First-principles data

At the r²SCAN level, Mg3Pd2PtGa3 in P-62m, #189 shows a volume of 16.6 Å3/atom.

According to SevenNet-l3i5 (machine-learned potential), SrO2 in Cmcm, #63 (under uniaxial strain of -1% in the [100] direction) has a volume of 17.6 Å3/atom. Measurements on unstrained SrO2 (I4/mmm) find a volume of 13.76 Å³/atom (diffraction).

According to GGA-PBEsol, ordered LaCo2Sb1.5As0.5 in Amm2, #38 has a volume of 19.0 Å3/atom.

At the PET-OMat-S+D3(BJ) (machine-learned potential) level, GaSbSe4 in P-42c, #112 shows a volume of 31.0 Å3/atom.

According to GGA-PBEsol, Na2MgC2O6 in R-3, #148 has a volume of 10.4 Å3/atom. As measured, Na2MgC2O6 (R-3) has a volume of 10.52 Å³/atom (diffraction).

At the OFR2 level, PdCu4Sb in F-43m, #216 (at 4 gigapascals) shows a volume of 13.3 Å3/atom.

At the TPSS level, TiMoN2 in P312 shows a volume of 9.9 Å3/atom.

At the r2SCAN-L level, YAuAgIn in F-43m, #216 shows a volume of 21.2 Å3/atom.

According to HSE12, Ti3Ag5 in Amm2 (remark: doubtful) has a volume of 17.7 Å3/atom.

At the LDA level, BaGa2Te4 in P4/nbm shows a volume of 32.4 Å3/atom.

At the GGA-PBEsol level, ordered Ga0.75Al0.25As0.5Sb0.5 in P3m1, #156 shows a volume of 25.6 Å3/atom.

According to LDA, GeSiO4 in Cmmm has a volume of 8.4 Å3/atom.

According to optB88-vdW, ordered Cs0.4Li0.6At in C2/m, #12 (+2.4% biaxial strain parallel to (100)) has a volume of 43.4 Å3/atom.

According to LDA, CsHO in Cmc2_1, #36 has a volume of 15.9 Å3/atom.

According to GGA-PBEsol, CuSnBi in P6_3mc, #186 (at 4 gigapascals) has a volume of 22.5 Å3/atom.

At the PBEsol+D3 level, CdMgZnTe3 in Cc, #9 shows a volume of 31.4 Å3/atom.

At the GGA-PBEsol level, SrMg2As2 in I4/mmm, #139 shows a volume of 23.8 Å3/atom.

According to r2SCAN+SOC, NbVMo2 in Imm2 has a volume of 15.6 Å3/atom.

At the GGA-PBEsol level, MgSnN2 in Cm, #8 shows a volume of 14.0 Å3/atom.

According to rSCAN, MgPo in F-43m, #216 has a volume of 36.9 Å3/atom.

According to GFN1-xTB (tight binding), ordered Si0.5Ge0.5C in Ama2, #40 has a volume of 14.8 Å3/atom.

At the HSE12s level, Ga4BP4Sb in R3m, #160 shows a volume of 20.1 Å3/atom.

At the r2SCAN+rVV10 level, LaCuGe3 in I4mm shows a volume of 19.6 Å3/atom.

According to HSE06, CSi7 in Cm, #8 has a volume of 17.2 Å3/atom.